Computed values

Q: What does r²SCAN give for intermetallic Mn3Sn in P63/mmc, no. 194?
A: The electronic DOS in a window of about ±0.2 eV centered on the Fermi energy is 0.750 states/eV per atom, the degree of spin polarisation around E_F is -37.86 % and the maximum local spin moment is 3.104 μB.
In the lab, it shows an ordered moment of 2.54 μB (single crystal, for Mn, single-crystal neutron diffraction at 300 K).

Task: estimate the HSE result for Zn5S3Se2 in R3m (at 1 GPa).
Answer: calculated E_g 2.80 eV

Task: estimate the PBE0@PBE result for PbH2 (lead hydride) in Pnma, no. 62.
Answer: calculated min. direct gap 2.182 eV

Task: estimate the GGA-PBE result for a 2D slab of GeSSe (biaxial strain ε_∥ = -3%).
Answer: avg. in-plane σ_2D (tension > 0) -2.716 N/m

Task: estimate the r²SCAN result for InCuO (indium copper oxide) in C2/c, no. 15.
Answer: enthalpy of formation -0.54 eV/atom

Task: estimate the GGA-PBEsol result for VO2 (vanadium oxide) in Pnma, no. 62.
Answer: lattice parameter along the a axis 5.875 Å, unit-cell edge length b 3.799 Å, c-axis lattice parameter 8.378 Å, crystallographic density D_x 2.946 g cm⁻³ and mean NN distance 1.789 Å
In the lab, VO2 (monoclinic, P21/c) shows a density of 4.65 g/cm³ (X-ray density).

Q: What does SevenNet-0 (machine-learned potential) give for BAl5As6 in Pmm2, no. 25?
A: The enthalpy of formation is -0.33 eV/atom.

Task: estimate the SevenNet-l3i5 (machine-learned potential) result for AlGaBN3 in P3m1, no. 156.
Answer: V/N 9.5 Å³ per atom